Simulation summary

Ga3InN2As2 (R3m), P replacing N (PN) (next to 3 Ga and 1 In), 1 in 8 by BLYP (remark: doubtful: it includes the strain energy of another functional's geometry) -> substitution energy -1.4 eV
Bi3AsS3 (P21/m), neutral Bi vacancy (next to 1 As and 6 S), 28-atom cell by HSE -> theoretical max. energy gap near EF 0.818 eV, theoretical gap between the highest occupied and lowest unoccupied levels 0.000 eV
Nb3W4Mo4, (100) film, about 14 Å thick (on the ordered crystal's own axes), with Al for the outermost W by HSE -> work function Φ 4.6 eV
PdCuAsO (P4/nmm), (100) surface, 7.8 Å film by DFT-LDA -> theoretical E_gap 0.0 eV
chalcopyrite ZGP (I-42d), Mo replacing Zn (MoZn), 1 in 8 by HSE -> theoretical max. energy gap near EF 1.024 eV, theoretical gap between the highest occupied and lowest unoccupied levels 1.024 eV [measured: undoped ZnGeP2 (chalcopyrite, I-42d): band gap 2.1 eV]
SnPbSSe (R-3m), (10-10) facet, 6.0 Å film by rMS-RPBEl (remark: doubtful: it includes the strain energy of another functional's geometry) -> specific surface energy 0.2 J/m^2
AlPtCoTi (R3m), Sc replacing Ti (ScTi), 1 in 8 by PBEsol+DMFT -> maximum long-time d-shell magnetic moment in the paramagnetic phase 1.194 μ_B, maximum instantaneous local moment of a d shell 1.645 μ_B
InNbZr2 (P4/mmm), (110) facet, 12.4 Å film by r²SCAN -> work function Φ 4.3 eV
3R-copper gallium oxide by WC -> theoretical max. energy gap near EF 0.903 eV, theoretical gap between the highest occupied and lowest unoccupied levels 0.903 eV [measured: band gap 2.55 eV (powder, optical absorption)]
Al2TaTi3C2 (P3m1), Nb replacing Ti (NbTi) (site 2 of 3), 1 in 12 by SOGGA (remark: doubtful: it includes the strain energy of another functional's geometry) -> substitution energy 0.1 eV
CoLa3C4 (P-1) by GGA-PBEsol -> volume 16 A^3/atom
Zn3AuPt2Y3 (P31m), Mn replacing Pt (MnPt), 1 in 6 by r²SCAN -> substitution energy 3.1 eV
Cu4MnSc5 (P4/mmm), (110) facet, 9.0 Å film by HISS -> DOS near EF (about ±0.2 eV) 0.561 states/eV per atom, spin polarization ratio near the Fermi energy -12.76 %, largest local magnetic moment (spin contribution) 3.914 μ_B
InZnMoF6 (P312) by HSE12s -> largest local magnetic moment (spin contribution) 2.643 μ_B
BeCdSi2P4 (I-4) by HSE (remark: doubtful) -> CBM effective mass 0.33 m_e
CuPd14Ta (P4/mmm), neutral Cu on the Pd site (CuPd) (site 5 of 5), 32-atom cell by AM05 -> DOS near EF (about ±0.4 eV) 1.015 states/eV per atom
Al4GaSc3N8 (Cm), Ti replacing Sc (TiSc) (site 1 of 3), 1 in 6 by HSE -> substitution energy 1.1 eV
AlV3 (P4/mmm) by optB88-vdW -> DOS near EF (about ±0.4 eV) 0.901 states/eV per atom
Co3Ru3W2 (P-6m2), neutral Co monovacancy (VCo), 24-atom cell, from the pure elements by r²SCAN -> E_f 2.2 eV
La3Mg2B (P2/m) by r²SCAN -> volume 29 A^3/atom
LiAlS2 (I-42d) by WC -> ΔHf -1.3 eV per atom
MoTaS3Te (Imm2), neutral S monovacancy (VS) (site 2 of 3), 24-atom cell by rVV10 (remark: doubtful: the cells may differ in a second way, such as a distortion that only some of them made, so their differences needn't come from the stated change) -> DOS near EF (about ±0.4 eV) 0.450 states/eV per atom
B3PAsSb (Cm), (010) facet, 8.5 Å film by r²SCAN -> ionization potential (IP) 5.5 eV
MoVC (P3m1), (11-20) facet, 7.4 Å film by r²SCAN -> specific surface energy 3.5 J/m^2